Computed values

HSE predicts that InNaGeS4 (space group I-4) has a calculated VBM–CBM gap of 3.69 eV.

r²SCAN gives NbLaO4 (space group I41/amd) a calculated VBM–CBM gap of 4.68 eV. In experiments on NbLaO4 (monoclinic fergusonite, C2/c), the band gap is 4.35 eV (powder, UV-vis diffuse reflectance).

r²SCAN gives Ag2NaGeSi (space group I4mm) a calculated VBM–CBM gap of 0.00 eV.

r²SCAN+D3(BJ) predicts that Cu2As2SeS (space group Pc) has a calculated VBM–CBM gap of 0.00 eV.

RS-DDH gives Zr2N2O (space group I4/mmm) a calculated VBM–CBM gap of 2.87 eV.

SCAN predicts that MoCl3 (space group Pm-3m) (pressurized to 1.5 GPa) has a calculated VBM–CBM gap of 0.00 eV.

mTASK gives Mg3Cd3S2Se4 (space group P3m1) a calculated VBM–CBM gap of 3.14 eV.

evGW0@r²SCAN gives AuCl3 (space group P21/c) a calculated VBM–CBM gap of 3.31 eV.

DD-r²SCANH predicts that ZrAl2BaO6 (space group R-3) has a calculated VBM–CBM gap of 6.91 eV.

HISS predicts that Au5Mo (space group P-62m) has a calculated VBM–CBM gap of 0.00 eV.

PBEsol+SOC predicts that CsEuTe2 (space group P63/mmc) (+2.4% uniaxial strain along [0001]) has a calculated VBM–CBM gap of 0.00 eV.

HSE12 predicts that Be3MgGe4P8 (space group C2) (-2.25% (001) biaxial strain) has a calculated VBM–CBM gap of 1.69 eV.

r²SCAN predicts that AgIn (space group P6/mmm) has a calculated VBM–CBM gap of 0.00 eV.

HSE gives Rb3K3Cd6AsP5 (space group P31m) a calculated VBM–CBM gap of 0.87 eV.

r²SCAN gives PbFCl-type GdOCl (ε_[001] = +1.5%, uniaxial) a calculated VBM–CBM gap of 4.23 eV.

r²SCAN gives SnSO3 (space group P21/m) (constrained to the PbSO3 lattice) a calculated VBM–CBM gap of 3.17 eV.